hexagonal-diamond Ge, initial structure: lonsdaleite / Tersoff (force field) / volume 22.6 Å³/atom; vs observed: Ge (Fd-3m): volume 22.63 Å³/atom (298 K, diffraction)
Cd$_{3}$SSe$_{2}$ in Cc, no. 9 / Stillinger-Weber (force field) / volume 26.7 Å³/atom